Simulation summary

With HSE06 hybrid DFT, we obtain for SrMgF4 (strontium magnesium fluoride) in Cmc2_1 a calculated E_gap of 9.23 eV.
Calculations on CuS3Sb in Pnma with HSE06 hybrid DFT yield a mean atomic volume of 24.3 Å3/atom.
With r2SCAN meta-GGA, we obtain for a (110)-oriented AgInS4Zn2 surface in I-4 a surface energy γ of 0.80 J/m2.
Calculations on Ba2Bi2O5 in P2_1/c with r2SCAN, an upper bound yield a polar well depth of 0.0 meV per atom and a polarization switching barrier of 0.0 meV per atom.
With r2SCAN meta-GGA, we obtain for Ag4Pt7 in C2/m a mean atomic volume of 15.9 Å3/atom.
With r2SCAN+rVV10, we obtain for Cu2SiSe3 in Cc a mean atomic volume of 20.4 Å3/atom.
Calculations on ZnWO4 (zinc tungstate) in P2/c with r2SCAN+U yield a shear modulus of elasticity of 57 GPa and a Young's modulus of 154 GPa.
With DD-r2SCANH with spin-orbit coupling, we obtain for ZnCN2 (zinc cyanamide) in I-42d a lowest direct band-to-band transition energy minus band gap in DD-r2SCANH of 0.43 eV.
Calculations on a (11-1)-oriented CaF6Nb surface in R-3m with r2SCAN meta-GGA yield a surface energy γ of 0.27 J/m2.
With r2SCAN meta-GGA, we obtain for WC in Fm-3m a formation enthalpy of 0.32 eV/atom. In experiments on WC (hexagonal, P-6m2), the formation enthalpy is -9.1 kcal/mol.
Calculations on Rh8Sm3Sn4 in Fm-3m with r2SCAN meta-GGA yield a mean atomic volume of 18.6 Å3/atom.
Calculations on stannite Cu2CdSiTe4 in I-42m with r2SCAN+rVV10, harmonic yield a lowest zone-centre optical mode frequency calculated with r2SCAN (negative if imaginary) of 42 cm^-1, a highest q = 0 phonon frequency from the analytic part of the r2SCAN dynamical matrix of 356 cm^-1, an ω_min at cell-doubling q-points (r2SCAN, negative if imaginary) of 36 cm^-1, a softest unstable phonon frequency calculated with the r2SCAN functional (negative, or 0 if there is none) of 0 cm^-1, a maximum phonon energy ħω_max (r²SCAN) of 363 cm^-1 and a mean vibrational frequency from the r²SCAN functional of 141 cm^-1.
Calculations on the (021) surface of Pt3Si in Pnma with DFT (PBEsol) yield an electron work function of 5.35 eV.
Calculations on orthorhombic cesium calcium iodide with HSE06 hybrid DFT yield a calculated min. direct gap of 5.14 eV.
With DD-r2SCANH with spin-orbit coupling, we obtain for Sn6SiO8 in F-43m a lowest direct band-to-band transition energy minus band gap in DD-r2SCANH of 0.34 eV.
With r2SCAN meta-GGA, we obtain for a (11-20)-oriented Co8Fe4GaSi3 surface in R-3m a H2O adsorption energy (r2SCAN) of -0.54 eV, a NH3 adsorption energy (r2SCAN) of -0.88 eV and a r2SCAN adsorption energy difference (H2O minus NH3) of 0.347 eV.
Calculations on Na3Mg2SbS6 in C2/m with HSE06 hybrid DFT yield a net spin moment of 0.00 Bohr magnetons per atom.
With r2SCAN meta-GGA, we obtain for half-Heusler CuMgSn a shear modulus of elasticity of 41 GPa and a Young's modulus of 104 GPa.
Calculations on CdCu2S2SnTe2 in Fmm2 with r2SCANh yield a calculated min. direct gap of 0.60 eV, a calculated electronic band gap Eg with SOC included of 0.54 eV, a crystallographic density Dx of 5.54 g/cm³ and a decomposition energy ΔEd (compound minus competing phases) of 48 meV per atom.
With r2SCAN meta-GGA, we obtain for the (312) surface of V6CrSi in Pm-3 an electron work function of 3.91 eV.
With r2SCAN+rVV10, we obtain for Nb5O9Sr2 in P4/mmm a mean atomic volume of 12.9 Å3/atom. Experiment gives it a volume of 12.91 Å³/atom (293 K, diffraction).
Calculations on Zn8Te7Se in P-42m with r2SCAN+rVV10 yield an incompressibility of 54 GPa.
With r2SCAN+rVV10, we obtain for a (11-20)-oriented Al10O16Zn surface in R3m a depth of the conduction band minimum below the vacuum level in semilocal DFT of 2.05 eV and an ionization potential (semilocal DFT) of 7.38 eV.
With DD-RSH-CAM with spin-orbit coupling, we obtain for HgTe3Zn2 in Cc a calculated E_gap of 1.49 eV.
Calculations on Ti4CrBi2 in I4/mcm (no spin) with r2SCAN meta-GGA yield a formation enthalpy of -0.22 eV/atom.
With r2SCAN meta-GGA, we obtain for a (210)-oriented NaTl-type lithium aluminide surface a surface energy γ of 0.96 J/m2.
With HSE06 hybrid DFT, we obtain for Ca4YO(BO3)3 (yttrium calcium oxyborate) in Cm a mean atomic volume of 12.4 Å3/atom.
Calculations on a neutral O-site vacancy in spinel manganese ferrite in Fd-3m with r2SCAN+U yield a vacancy-induced change in total magnetic moment of -2 μB.
Calculations on CaTh31 in Pm-3m with DFT (PBEsol) yield a formation enthalpy of 0.03 eV/atom.
Calculations on Ga2Se2Te in I4_1md with HSE06 hybrid DFT yield a calculated min. direct gap of 2.68 eV and a calculated electronic band gap Eg with SOC included of 2.41 eV.
Calculations on ordered Cd0.2Zn0.8Te in P3m1 with r2SCAN+rVV10 yield an incompressibility of 49 GPa.
With r2SCAN meta-GGA, we obtain for a neutral Sr-site vacancy in Ag6InSr2 in P-3m1 (strontium chemical potential at its upper limit) a formation enthalpy of 2.42 eV.